Crystal & Space group & measured & Theory & Remark & Average volume per atom [A^3/atom] \\
\hline
Sn$_5$Mn$_6$MgGe & P6mm & - & DFT (PBEsol) & - & 16.4 \\
BSbO$_4$ & I$\bar{4}$ & - & MACE-MPA-0 (machine-learned potential) & - & 13.6 \\
SnPb$_4$Se$_5$ & R$\bar{3}$m & - & PET-OMAD-S (machine-learned potential) & - & 28.0 \\
MgGe$_2$O$_5$ & P$\bar{1}$ & - & rigid-ion Morse (force field) & - & 10.5 \\
ordered AgPTe$_{1.5}$S$_{1.5}$ & Cm & - & DFT (PBE) & - & 28.7 \\
GaAl$_2$In$_9$Se$_{12}$ & P31m & - & MACE-MPA-0+D3(BJ) (machine-learned potential) & - & 28.9 \\
CoNi2Si6 & P-3m1 & - & PET-OMat-S (machine-learned potential) & - & 13.1 \\
GaTlGe$_2$Te$_2$ & R3m & - & PET-MAD-S 1.6+D3(BJ) (machine-learned potential) & - & 29.6 \\
eta-Hf$_3$N$_2$ & - & - & DFT (PBE) & - & 14.0 \\
LaY2Se3 & Immm & - & DFT (PBEsol) & - & 24.4 \\
WTaC$_2$ & C2/m & - & PET-MAD-S 1.6 (machine-learned potential) & - & 10.8 \\
Ga$_2$Al$_7$P$_3$As$_6$ & Cm & - & GFN1-xTB (tight binding) & - & 21.8 \\
MgZnTe2 & Pmc21 & - & DFT (PBE) & - & 32.0 \\
Au & - & volume = 16.96 Å³/atom (diffraction) & MACE-MPA-0 (machine-learned potential) & - & 18.1 \\
GeSi2N4 & P21/m & - & GFN1-xTB (tight binding) & - & 11.8 \\
Pt$_3$Se$_4$Te$_2$ & C2/m & - & DFT (PBE) & - & 23.5 \\
NiAl2 & P21/m & - & PET-OMat-S (machine-learned potential) & - & 13.6 \\
NiLaBN & P4/nmm & volume = 13.29 Å³/atom (diffraction) & PET-OMat-S (machine-learned potential) & - & 13.1 \\
η-Sn$_4$Au & Ccce & Sn4Au (Aea2): volume = 24.84 Å³/atom (diffraction) & vdW-DF & - & 28.8 \\
Si$_5$C & Imm2 & - & Tersoff (force field) & doubtful: it relaxed to a cell whose proportions differ from the given one's by over 8% & 15.9 \\
CuAu-ordered GaAs$_{0.5}$P$_{0.5}$ & P$\bar{4}$m2 & - & DFT-LDA & - & 20.9 \\
CuBiSeO & P4/nmm & - & SevenNet-0 (machine-learned potential) & - & 17.7 \\
FeMnGe$_4$ & I422 & - & DFT (PBEsol) & - & 13.9 \\
rock-salt BiLu & Fm$\bar{3}$m & - & DFT (PBE) & - & 30.0 \\